Computed values

HSE06 run on EuGe2-type BaSi2, -2.4% uniaxial strain along [0001] finished: electronic density of states near the Fermi level (within about 0.2 eV) = 0.223 states/eV per atom, avg. Fermi velocity vF = 6.100 10⁵ m/s, elastic strain energy = 3.783 meV/atom, uniaxial stress σ (positive in tension) = -1.959 GPa
HSE06 run on HfCoP in P-62m finished: electronic density of states near the Fermi level (within about 0.2 eV) = 0.345 states/eV per atom
MS1 run on Mn2Ge in P63/mmc finished: electronic density of states near the Fermi level (within about 0.2 eV) = 0.446 states/eV per atom, degree of spin polarisation around EF = 22.27 %, largest atomic spin magnetic moment = 3.158 μB
MS2 run on CrNb in Pm-3m, on the lattice of TiNb finished: electronic density of states near the Fermi level (within about 0.2 eV) = 1.191 states/eV per atom, avg. Fermi velocity vF = 3.910 10⁵ m/s, degree of spin polarisation around EF = -74.17 %, largest atomic spin magnetic moment = 1.378 μB
LAK run on Zr2Co in I4/mmm, on the lattice of Ti2Co finished: electronic density of states near the Fermi level (within about 0.2 eV) = 0.839 states/eV per atom, avg. Fermi velocity vF = 3.469 10⁵ m/s
AM05 run on TiNiIrSn in I-4m2 (remark: doubtful: the average over energy may be far from the value at the Fermi level itself, and can even change the other way) finished: electronic density of states near the Fermi level (within about 0.2 eV) = 0.752 states/eV per atom, avg. Fermi velocity vF = 1.472 10⁵ m/s, degree of spin polarisation around EF = 1.37 %
GGA-PBEsol run on hcp Co finished: electronic density of states near the Fermi level (within about 0.2 eV) = 0.846 states/eV per atom, degree of spin polarisation around EF = -61.84 %, largest atomic spin magnetic moment = 1.630 μB; vs experiment: ordered moment 1.71 μB (powder, for Co)
HSE06 run on TiAg2 in Cmcm (remark: not the ground state) finished: electronic density of states near the Fermi level (within about 0.2 eV) = 0.364 states/eV per atom, degree of spin polarisation around EF = 9.33 %, largest atomic spin magnetic moment = 0.788 μB
r2SCAN+SOC run on YCuSn in P63mc finished: electronic density of states near the Fermi level (within about 0.2 eV) = 0.133 states/eV per atom
HSEsol run on RuB in P63/mmc finished: electronic density of states near the Fermi level (within about 0.2 eV) = 0.500 states/eV per atom, avg. Fermi velocity vF = 5.593 10⁵ m/s
r2SCAN+rVV10 run on MgAuCuSn in F-43m, on the lattice of MgNiCuSn finished: electronic density of states near the Fermi level (within about 0.2 eV) = 0.203 states/eV per atom, avg. Fermi velocity vF = 10.70 10⁵ m/s, Drude plasma energy ħω_p averaged over directions = 6.513 eV, ρ × λ (directional average) = 13.55 10⁻¹⁶ Ω m²
BEEF-vdW run on VNbC2 in I41/amd finished: electronic density of states near the Fermi level (within about 0.2 eV) = 0.541 states/eV per atom
LDA run on TlGe2Sb in I-42d finished: electronic density of states near the Fermi level (within about 0.2 eV) = 0.097 states/eV per atom
GGA-PBEsol run on NiCuAl in Cmcm, +1.2% biaxial strain in the (010) plane finished: electronic density of states near the Fermi level (within about 0.2 eV) = 0.299 states/eV per atom, elastic strain energy = 2.962 meV/atom, mean in-plane stress (negative in compression) = 3.269 GPa
PBEsol+SOC run on MoSi2-type Ti2Pd in I4/mmm, -0.75% uniaxial strain along [100] finished: electronic density of states near the Fermi level (within about 0.2 eV) = 0.655 states/eV per atom, avg. Fermi velocity vF = 3.959 10⁵ m/s
WC run on HfGe2 in P6222, on the lattice of TaGe2 finished: electronic density of states near the Fermi level (within about 0.2 eV) = 0.353 states/eV per atom
AM05 run on ScTaAg in P4/nmm finished: electronic density of states near the Fermi level (within about 0.2 eV) = 0.795 states/eV per atom
r²SCAN run on BaLiMg2 in P4/mmm finished: electronic density of states near the Fermi level (within about 0.2 eV) = 0.960 states/eV per atom, avg. Fermi velocity vF = 3.956 10⁵ m/s
TPSS run on Ag in Fm-3m, +2% uniaxial strain along [110], other dimensions held finished: electronic density of states near the Fermi level (within about 0.2 eV) = 0.271 states/eV per atom, avg. Fermi velocity vF = 14.02 10⁵ m/s, Drude plasma energy ħω_p averaged over directions = 9.033 eV, ρ × λ (directional average) = 8.633 10⁻¹⁶ Ω m²; vs experiment: unstrained Ag (Fm-3m): plasma energy 8.88 eV (Drude fit to reflectance)
HSE06 run on CoCuIn3 in P3m1, +3% biaxial strain in the (11-20) plane, other dimensions held finished: electronic density of states near the Fermi level (within about 0.2 eV) = 0.309 states/eV per atom
r2SCAN+D3(BJ) run on TiSnTaSe6 in P3m1, +2% biaxial strain in the (10-10) plane finished: electronic density of states near the Fermi level (within about 0.2 eV) = 0.337 states/eV per atom, elastic strain energy = 4.754 meV/atom, mean in-plane stress (negative in compression) = 1.561 GPa
r2SCAN+D3(BJ) run on AuPt2Zn in I-4m2, -3% biaxial strain in the (001) plane, other dimensions held finished: electronic density of states near the Fermi level (within about 0.2 eV) = 0.540 states/eV per atom, avg. Fermi velocity vF = 4.664 10⁵ m/s, elastic strain energy = 40.94 meV/atom, mean in-plane stress (negative in compression) = -15.74 GPa
GGA-PBEsol run on SrLaPt2Ge6 in Amm2 finished: electronic density of states near the Fermi level (within about 0.2 eV) = 0.323 states/eV per atom, Hill-averaged shear modulus GH = 41.73 GPa, Young's modulus (Voigt–Reuss–Hill average) = 109.7 GPa, polycrystalline Poisson's ratio ν (Hill average) = 0.315, polycrystalline longitudinal sound velocity = 4.205 km/s, transverse elastic wave velocity in the polycrystal = 2.187 km/s
TM run on Y3Ir2Au in P4/mmm finished: electronic density of states near the Fermi level (within about 0.2 eV) = 0.518 states/eV per atom